Computed values

We ran DFT-PBE on Be15Cr6Pd8 (I-42m) and found that its a-axis lattice constant is 7.700 Å and its lattice constant c is 10.99 Å. When B2 NiMn (-4.5% uniaxial strain along [111]) is calculated with DFT-PBEsol, the a-axis lattice constant is 2.852 Å, the mass density is 8.152 g/cm^3, the mean nearest-neighbor separation is 2.377 Å, the shortest Ni nearest-neighbour distance is 2.377 Å, the maximum first-shell Ni–neighbour separation r_max is 2.500 Å and the mean ε_trans is 1.023 %. Measurements on unstrained NiMn (Pm-3m) find a = 2.98 Å (diffraction). We ran DFT-PBE on tetragonal dimanganese antimonide (P4/nmm, tetragonal) and found that its a-axis lattice constant is 3.904 Å, its lattice constant c is 6.516 Å, its mass density is 7.746 g/cm^3, its mean nearest-neighbor separation is 2.686 Å, its shortest Sb nearest-neighbour distance is 2.756 Å and its maximum first-shell Sb–neighbour separation r_max is 2.776 Å. In the lab, Mn2Sb (P4/nmm) shows a = 4.08, c = 6.56 Å (Cu2Sb type) and a density of 7 g/cm³. When Ta2Si4C5 (R-3m) (at 3 GPa) is calculated with rVV10, the a-axis lattice constant is 3.084 Å, the lattice constant c is 45.49 Å, the mass density is 7.103 g/cm^3, the mean nearest-neighbor separation is 1.962 Å, the shortest Si nearest-neighbour distance is 1.856 Å and the maximum first-shell Si–neighbour separation r_max is 1.934 Å.